When Pb2ScBiO6 (R-3) (+0.75% uniaxial strain along [0001]) is calculated with HSE06, the theoretical E_g^dir is 2.808 eV, the m_h* (harmonic average over directions) is 1.182 m_e, the strain-induced change in total energy is 0.260 meV atom⁻¹ and the uniaxial normal stress (compression negative) is 1.132 GPa. When Cs4RbAuO2Se (P4/mmm) is calculated with AM05, the formation energy is -1.2 eV per atom. When Sr4Pt3P (Pmm2) is calculated with PET-OMat-S (machine-learned potential), the softest optical mode frequency at q = 0 (negative if unstable) is 38.11 cm⁻¹. When unstrained MoO3 (orthorhombic layered, Pnma) is measured, the band gap is 3.0 eV. We ran HSE06 on alpha-molybdenum(VI) oxide (Pnma) (+2.4% biaxial strain parallel to (010)) and found that its theoretical bandgap is 3.6 eV. When Al4O3Te3 (Cm) is calculated with PBEsol (remark: doubtful), the m_h* (harmonic average over directions) is 1.119 m_e. We ran r2SCAN+D3(BJ) on Hg4SSe3 (Cm) (remark: doubtful: the cells may differ in a second way, such as a distortion that only some of them made, so their differences needn't come from the stated change) and found that its reflectivity R(λ = 589 nm) is 30.12 %. We ran r2SCAN on C2Cr2N3Ti3 (I4mm) and found that its electronic density of states near the Fermi level (within about 0.2 eV) is 0.245 states/eV per atom, its spin polarisation near the Fermi level is 16.73 % and its highest spin magnetic moment among all atomic sites is 2.783 Bohr magnetons. When Al3Hf3NiPt2 (P-62m) (uniaxial strain ∥ [0001]: +1.6%) is calculated with r2SCAN, the mean transverse strain ε_trans is -0.675 %. We ran PBEsol on AlAs5B2Ga2 (Cm) (-0.5% biaxial strain parallel to (010)) and found that its theoretical bandgap is 0.3 eV. When magnesium orthotitanate (Imma) (-0.8% biaxial strain parallel to (010)) is calculated with PBEsol, the volume per atom is 11 Å³ per atom. As measured, unstrained BaCrO4 (Pnma) has a volume of 15.38 Å³/atom (diffraction). We ran PBEsol on barium chromate (I41/a) (uniaxial strain ∥ [100]: -0.5%) and found that its volume per atom is 15 Å³ per atom. We ran r2SCAN on As3Ga7P2Sb2 (R3m) and found that its mass density is 5.098 g/cm^3, its average nearest-neighbor distance is 2.442 Å, its lattice constant a is 4.059 Å, its c is 69.74 Å and its average distance from the Ga site to its 4 nearest neighbors is 2.489 Å. We ran PET-OMat-S (machine-learned potential) on HfO4W (P4/nmm) (-1% biaxial strain parallel to (001)) and found that its strain-induced change in total energy is 4.082 meV atom⁻¹ and its average in-plane stress (tensile positive) is -6.153 GPa. When PdS4Si (P2/m) is calculated with r2SCAN+D3(BJ), the theoretical E_g^dir is 0.863 eV. When LaPbRuSi (P21/m) (uniaxial strain ∥ [010]: +2%) is calculated with r2SCAN, the volume per atom is 23 Å³ per atom. We ran LDA on MgPb2Se3 (Immm) and found that its conduction-band effective mass is 0.18 m_e. We ran rev-vdW-DF2 on Mo3Se8W (P-6m2) (-3% biaxial strain parallel to (0001)) and found that its m_h* (harmonic average over directions) is 0.743 m_e, its strain-induced change in total energy is 26.92 meV atom⁻¹ and its average in-plane stress (tensile positive) is -7.242 GPa. We ran PET-OMat-S (machine-learned potential) on FeGa5Os4 (P4/mmm) (+1.6% equibiaxial strain in (110), other strain components zero) and found that its strain-induced change in total energy is 9.361 meV atom⁻¹ and its average in-plane stress (tensile positive) is 6.406 GPa. When Te4V3 (C2/m) is calculated with PBEsol, the net magnetic moment μ is 0.3 Bohr magnetons per atom. We ran rev-vdW-DF2 on InGa3Te2Se2 (Cm) and found that its formation energy is -0.4 eV per atom. When CoIn3Ni2 (P-3m1) is calculated with AM05, the volume per atom is 15 Å³ per atom. We ran PBEsol on Nb3P4 (Immm) and found that its softest optical mode frequency at q = 0 (negative if unstable) is -204.2 cm⁻¹. We ran PBEsol on CuHf2O6Zn (R3) and found that its formation energy is -2.5 eV per atom. In the lab, unstrained Ni (Fm-3m) shows a volume of 10.94 Å³/atom (293 K, diffraction). We ran LDA on fcc nickel (+1% biaxial strain parallel to (110)) and found that its volume per atom is 10 Å³ per atom. In experiments on unstrained GaTaO4 (P2/c), the band gap is 4.61 eV (powder, diffuse reflectance). We ran PBEsol on wolframite-type gallium tantalate (-2% biaxial strain parallel to (010)) and found that its theoretical bandgap is 3.6 eV. We ran r2SCAN-L on MnRhZr2 (Immm) (remark: doubtful: it includes the strain energy of another functional's geometry) and found that its energy per atom referenced to the P4/mmm-ordered phase with 33% unlike pairs is 43.60 meV atom⁻¹. When In7P2As3Sb2 (R3m) (+1.5% uniaxial strain along [0001], other dimensions held) is calculated with PET-OMat-S (machine-learned potential), the strain-induced change in total energy is 1.812 meV atom⁻¹ and the uniaxial normal stress (compression negative) is 1.273 GPa. When Br5Cs2Li2Na (P-1) is calculated with r2SCAN, the m_h* (harmonic average over directions) is 1.386 m_e and the energy relative to the ordered C2/m structure is 37.52 meV atom⁻¹. We ran HSE06@PBE on Mg4S2SeTe (P3m1) and found that its theoretical E_g^dir is 2.235 eV. We ran HSE06 on Na2Hg2CaBi2 (R-3m) (+1% biaxial strain in the (0001) plane) and found that its electronic density of states near the Fermi level (within about 0.2 eV) is 0.289 states/eV per atom, its strain-induced change in total energy is 1.304 meV atom⁻¹ and its average in-plane stress (tensile positive) is 0.677 GPa. We ran PBEsol on BiGa2Sr2 (Cmmm) (+3% biaxial strain parallel to (001)) and found that its electronic density of states near the Fermi level (within about 0.2 eV) is 0.600 states/eV per atom, its strain-induced change in total energy is 7.300 meV atom⁻¹ and its average in-plane stress (tensile positive) is 0.696 GPa. When Y2Pt4ZnPb3 (P-4m2) is calculated with mBEEF, the electronic density of states near the Fermi level (within about 0.2 eV) is 0.475 states/eV per atom.